Simulation summary

Cd3Zn2Se2Te3 (Imm2), +2% biaxial strain in the (010) plane by PET-OMat-S (machine-learned potential) -> lowest optical phonon frequency at Γ (imaginary shown as negative) 31.40 1/cm
wurtzite Si0.5Ge0.5 (P63mc) by M08-HX -> theoretical band-gap energy 2.8 eV; vs measured: Si0.5Ge0.5 (alloy, amorphous): optical gap = 1.45 eV (film, hydrogenated a-Si,Ge:H, about 50 at.% Ge, glow discharge, Tauc plot)
HgI2Cl (P1) by rVV10 (remark: doubtful) -> direction-averaged hole mass mh (harmonic mean) 1.750 m_0
loellingite FeAs2, at 4 GPa by GLLB-SC -> theoretical min. direct gap 0.981 eV
Mg3BN3 (P4/mmm), -1% biaxial strain in the (001) plane by r2SCAN -> V/N 10 Å^3/atom; vs measured: unstrained Mg3BN3 (P63/mmc): volume = 12.46 Å³/atom (diffraction)
La2InGaO6 (R-3) by LDA (remark: doubtful) -> direction-averaged hole mass mh (harmonic mean) 1.416 m_0
Cd4PbS3Se2 (Imm2) by r2SCAN -> direction-averaged hole mass mh (harmonic mean) 2.278 m_0
Ba2Nb2O7 (C2/m), +1.5% uniaxial strain along [010] by evGW0@r²SCAN -> theoretical min. direct gap 5.989 eV
InAl2PAs2 (Cm) by MN15-L (remark: doubtful) -> direction-averaged hole mass mh (harmonic mean) 0.313 m_0
ZrVGe (P4/nmm) by r2SCAN -> electronic density of states near the Fermi level (within about 0.2 eV) 0.431 states/eV per atom
LiBeAs (P63/mmc) by PBEsol -> compression modulus 51 GPa
Ba2CuO3 (Immm), -1.5% biaxial strain in the (001) plane by MACE-MPA-0 (machine-learned potential) -> E_strain 3.489 meV atom⁻¹, ⟨σ∥⟩ (tension positive) -2.206 GPa
Pd2Cd5Au (Cmmm) by PET-OMat-S (machine-learned potential) (remark: doubtful: it relaxed to a cell whose proportions differ from the given one's by over 8%) -> V/N 19 Å^3/atom
WCl3 (R-3c) by MACE-MPA-0 (machine-learned potential) (remark: without LO-TO splitting) -> highest phonon wavenumber at q = 0 (without LO–TO splitting) 303 1/cm
Rb2H2S (C2/c), on the lattice of K2H2S by r2SCAN -> theoretical band-gap energy 3.8 eV
Ti6WO12 (R-3) by r2SCAN -> lowest optical phonon frequency at Γ (imaginary shown as negative) 128.9 1/cm
ordered Cs0.5Li0.5Cl (P4/nmm) by r2SCAN -> ΔHf -2.2 eV per atom
RaP2O6 (P-31m) by revPBE0 -> theoretical band-gap energy 6.9 eV
HfPtSe2Te2 (Pm) by optB88-vdW -> V/N 27 Å^3/atom
AgMgSn (I4mm) by PET-MAD-S 1.6 (machine-learned potential) -> ΔHf 0.0 eV per atom
ε-TiO, +3% biaxial strain in the (0001) plane by r2SCAN -> electronic density of states near the Fermi level (within about 0.2 eV) 0.124 states/eV per atom, E_strain 25.56 meV atom⁻¹, ⟨σ∥⟩ (tension positive) 12.80 GPa
CoSnF6 (R-3) by N12-SX -> maximum site-projected spin moment 2.786 μ_B
MgY3C (Pm-3m) by HSE06 -> V/N 25 Å^3/atom
Li2AuGe (F-43m) by HSE06 -> electronic density of states near the Fermi level (within about 0.2 eV) 0.222 states/eV per atom, Fermi-surface average of vF 11.32 10⁵ m/s
Pt2Pd2Te6SeS (Cm) by rVV10 -> ΔHf -0.3 eV per atom
PdSn2 (Fm-3m), -3% uniaxial strain along [001] by PET-OMAD-S (machine-learned potential) (remark: without LO-TO splitting) -> highest phonon wavenumber at q = 0 (without LO–TO splitting) 146 1/cm
LaCN2F (P21/m) by SCAN+rVV10 -> ΔHf -2.0 eV per atom
Ca2P2O7 (C2/m) by PBEsol -> direction-averaged hole mass mh (harmonic mean) 2.479 m_0, Voigt–Reuss–Hill shear modulus 45.09 GPa, modulus of elasticity (Hill average) 117.0 GPa, Poisson's ratio from the Hill-averaged bulk and shear moduli 0.297, longitudinal wave velocity of the polycrystalline aggregate 7.268 km/s
Lu2AsO2 (I4/mmm) by r2SCAN -> V/N 17 Å^3/atom
CaPt2B2C (I4/mmm), on the lattice of SrPt2B2C by r2SCAN -> room-temperature resistivity 24 micro-ohm cm
PbSi2Ge3 (P3m1) by optB88-vdW -> ΔHf 0.2 eV per atom
Ag3HfF7 (Cm) by PBEsol -> ΔHf -2.2 eV per atom